Computed values

1. Mn2Ni4InSn (space group R-3m): GGA-PBE maximum atomic magnetic moment μ_max 3.54 μB, magnetic polarization J 0.88 T, magnitude of the spin polarisation P at the Fermi energy 19 %, E(lowest non-FM order) − E(FM) 47 meV per magnetic atom
2. Li₃Mn₂As₂ (space group P4mm): r²SCAN maximum atomic magnetic moment μ_max 3.70 μB, magnetic polarization J 0.00 T, magnitude of the spin polarisation P at the Fermi energy 0.0 %, E(lowest non-FM order) − E(FM) -187 meV per magnetic atom
3. Be₂CrO₄H (space group R3̄m): r2SCAN+rVV10 maximum atomic magnetic moment μ_max 2.30 μB, magnetic polarization J 0.00 T, E(lowest non-FM order) − E(FM) -140.9 meV per magnetic atom
4. CsFeVO₄ (space group I4̄): r²SCAN maximum atomic magnetic moment μ_max 3.33 μB, magnetic polarization J 0.33 T, magnitude of the spin polarisation P at the Fermi energy 100 %, E(lowest non-FM order) − E(FM) 38 meV per magnetic atom
5. MnCo₆Sb (space group P6̄m2): r²SCAN maximum atomic magnetic moment μ_max 3.55 μB, magnetic polarization J 1.58 T, magnitude of the spin polarisation P at the Fermi energy 55 %, E(lowest non-FM order) − E(FM) 30 meV per magnetic atom
6. V₂Sb (space group I4/mmm): r²SCAN maximum atomic magnetic moment μ_max 1.80 μB, magnetic polarization J 0.00 T, magnitude of the spin polarisation P at the Fermi energy 0.0 %
7. MnPSe₃ (space group R3̄): r2SCAN+rVV10 maximum atomic magnetic moment μ_max 4.38 μB, magnetic polarization J 0.00 T, E(lowest non-FM order) − E(FM) -45 meV per magnetic atom [expt.: ordered moment 4.74 μB (for Mn, 4.2 K, neutron powder diffraction)]
8. CuZrF6 (space group I4/mmm): r²SCAN maximum atomic magnetic moment μ_max 0.82 μB, magnetic polarization J 0.09 T, E(lowest non-FM order) − E(FM) 0.0 meV per magnetic atom
9. MnAuSn₂ (space group P3̄m1): r²SCAN maximum atomic magnetic moment μ_max 3.92 μB, magnetic polarization J 0.00 T, magnitude of the spin polarisation P at the Fermi energy 0.0 %, E(lowest non-FM order) − E(FM) -27 meV per magnetic atom
10. FeCoB (space group P4/mbm): r²SCAN maximum atomic magnetic moment μ_max 2.47 μB, magnetic polarization J 1.64 T, magnitude of the spin polarisation P at the Fermi energy 70 %, E(lowest non-FM order) − E(FM) 117 meV per magnetic atom
11. Sm₇Hg₆Si₂ (space group P2/m): r²SCAN (remark: 4f moments left out; the magnetic order is undecided) maximum atomic magnetic moment μ_max 0.15 μB, magnetic polarization J 0.02 T, magnitude of the spin polarisation P at the Fermi energy 6 %
12. LiMn₆Ge₆ (space group P6/mmm): r²SCAN (remark: the magnetic order is undecided) maximum atomic magnetic moment μ_max 2.53 μB, magnetic polarization J 0.90 T, magnitude of the spin polarisation P at the Fermi energy 31 %, E(lowest non-FM order) − E(FM) 1 meV per magnetic atom
13. Cs₃NiO₂(O₂)₂ (space group P1̄): r2SCAN+U maximum atomic magnetic moment μ_max 0.79 μB, magnetic polarization J 0.00 T, E(lowest non-FM order) − E(FM) -195 meV per magnetic atom
14. Cs₄PtCrSe₄ (space group P2₁): GGA-PBE maximum atomic magnetic moment μ_max 3.38 μB, magnetic polarization J 0.00 T, E(lowest non-FM order) − E(FM) -9 meV per magnetic atom
15. ScMn3FeIr5 (space group I41md): r²SCAN maximum atomic magnetic moment μ_max 3.64 μB, magnetic polarization J 0.00 T, magnitude of the spin polarisation P at the Fermi energy 0.0 %, E(lowest non-FM order) − E(FM) -284 meV per magnetic atom
16. EuOs₄Si₄ (space group I4/mmm): r²SCAN maximum atomic magnetic moment μ_max 6.60 μB, magnetic polarization J 0.52 T, magnitude of the spin polarisation P at the Fermi energy 30 %, E(lowest non-FM order) − E(FM) 20 meV per magnetic atom